Simulation summary

r²SCAN gives the (21-31) surface of Sr4CeO6 (R-3c) a surface energy σ of 0.8 J/m².

HSE gives Na6Mg3Ge4Se12 (P2) a computed energy band gap of 2.9 eV.

r²SCAN predicts that RuTaO5 (P2_1/c) has a calculated density of 7.57 g/cm^3, a ΔE vs. competing phases of 28 meV/atom and a cohesive energy of 6.10 eV/atom.

r2SCAN+U gives GeV2MoO10 (P2_1) a calculated density of 3.44 g/cm^3 and a ΔE vs. competing phases of 20 meV/atom.

PBE0 predicts that Ba7Ca8Cu(O2)16 (P1) has a ΔE_f of -1.8 eV/atom.

QSGW with the vertex gives lonsdaleite germanium a fundamental gap from vertex-corrected quasiparticle self-consistent GW of 0.53 eV and a minimum vertical gap E_g,dir at the vertex-corrected QSGW level of 0.53 eV.

r2SCAN+U gives vanadia (V2O5) (I-4) a cell volume per atom of 12 Å^3/atom. In experiments on V2O5 (Pmmn), the volume is 12.91 Å³/atom (diffraction).

r²SCAN gives AgHf4C2S4 (P2/m) a cell volume per atom of 18 Å^3/atom.

r²SCAN gives Cs2RbLuH6 (Amm2) a ΔE_f of -0.3 eV/atom.

HSEsol predicts that Ag11Be2Al11Te24 (C2) has a ΔE_f of -0.5 eV/atom.

r2SCAN+rVV10 predicts that Rb2Bi6O3S6Cl2 (P-1) has a cell volume per atom of 25 Å^3/atom.

r²SCAN predicts that tetragonal perovskite rubidium cadmium trifluoride has a ΔE_f of -2.7 eV/atom.

r2SCAN+rVV10 gives Ag2Cd3Br8 (R-3m) a net spin moment of 0.0 μB per atom.

r2SCAN+rVV10 gives Cu12Cd6Sn5MoTe17Se6Br (P1) a shear modulus of 19 GPa and an elastic modulus of 50 GPa.

r²SCAN predicts that zinc(II) sulfide (ZnS) (R3m) has an electronic part of the relative permittivity at the r²SCAN level of 5.43. As measured, ZnS (cubic, F-43m) has an electronic permittivity of 5.1 (298 K).

the study of adsorption in HSE06 (starting from r2SCAN's structures) gives inverse trirutile Cr2WO6(0 0 1) (P4_2/mnm) (slab: large) an energy of adsorption of OH from the Heyd–Scuseria–Ernzerhof (HSE06) functional of 0.34 eV.